Computed values

Crystal, Symmetry, Case, Functional, Result, experimental value
MnKO4, P21/c, -, r2SCAN+rVV10, mean atomic volume 15.8 A^3/atom, MnKO4 (Pnma): volume = 16.20 Å³/atom (diffraction)
ZnTiHfN, Cmcm, -, DFT (r2SCAN), bulk elastic modulus 169 GPa, -
ErTaO4, P2/c, -, DFT (r2SCAN), mass density 9.53 g/cm³; decomposition energy ΔEd (compound minus competing phases) -69 meV per atom, -
MnLi8O6, R-3, -, DFT (r2SCAN), mass density 2.89 g/cm³; decomposition energy ΔEd (compound minus competing phases) 31 meV per atom; E_coh per atom 4.25 eV/atom, -
AlGaCdTe4, I-4, -, AFQMC on the volume (with the RPA's size correction), AFQMC equilibrium volume 31.96 A^3/atom; relative AFQMC correction to the equilibrium volume -2.8 %; AFQMC bulk modulus 34 GPa, -
Nb2SnC MAX phase, P63/mmc, -, DFT (r2SCAN), mass density 8.26 g/cm³; decomposition energy ΔEd (compound minus competing phases) -34 meV per atom; E_coh per atom 6.40 eV/atom; electronic DOS g(EF) 0.41 per eV per atom, density = 8.4 g/cm³
C7H4OClF, P21/c, (10-1) surface, r2SCAN+rVV10, surface energy γ 0.11 J m⁻², -
monoclinic ZnP2, -, -, DFT (r2SCAN), shear modulus G 47 GPa; Young's modulus 117 GPa, "ZnP2 (P43212): shear modulus = 39.3 GPa (by ultrasound, on a single crystal)"
ordered CdTe0.2S0.8, I-4m2, -, the RPA on formation and cohesion (on r2SCAN's orbitals), cohesive energy in the random-phase approximation 2.52 eV/atom; formation energy in the random phase approximation -0.70 eV/atom, -
AlAsO4, I-4, -, hybrid DFT (HSE06), computed energy gap 6.64 eV, -
Nb2NiSr3O9, P-3m1, -, DFT (r2SCAN), shear modulus G 87 GPa; Young's modulus 220 GPa, -
KI, Fm-3m, -, r2SCAN+rVV10, total magnetic moment per atom 0.00 μB/atom, -
V2FeO6, C2/c, -, PBEsol+DMFT at 600 K, share of the density of states projected onto magnetic ions at the poorer edge of that gap 7 %, -
Ga4CdAs4S, R3m, -, DFT (r2SCAN), total magnetic moment per atom 0.00 μB/atom, -
zincblende ZnPo, -, -, hybrid DFT (HSE06), computed energy gap 0.54 eV, -
chalcopyrite SnBeAs2, I-42d, -, "HSE06, with r2SCAN's spin-orbit correction", computed absorber band gap in the cell 1.21 eV, -
Pd6HoLiO8 (111) surface, Pm-3, -, r2SCAN+rVV10, surface energy γ 1.65 J m⁻², -
SrGe2, Pnma, -, hybrid DFT (HSE06), computed Eg^dir 1.04 eV; computed fundamental gap including spin–orbit effects 0.77 eV, -
Sn2InNa, P212121, -, hybrid DFT (HSE06), computed Eg^dir 0.76 eV; computed fundamental gap including spin–orbit effects 0.40 eV, -
Hf3Te2, I4/mmm, -, r2SCAN+D4, shear modulus G 34 GPa; Young's modulus 83 GPa, -
WScO4, P2/c, -, r2SCAN+U, mass density 7.08 g/cm³; decomposition energy ΔEd (compound minus competing phases) 35 meV per atom, -
Ca3N2, R-3c, -, r2SCAN+rVV10, mass density 2.74 g/cm³; decomposition energy ΔEd (compound minus competing phases) 14 meV per atom; E_coh per atom 4.23 eV/atom, "Ca3N2 (α, Ia-3): density = 2.67 g/cm³ (X-ray)"
Ti2NbC3, Immm, -, DFT (r2SCAN), bulk elastic modulus 281 GPa, -
cotunnite-type SrH2 (001) surface, Pnma, -, DFT (r2SCAN), surface energy γ 0.61 J m⁻², -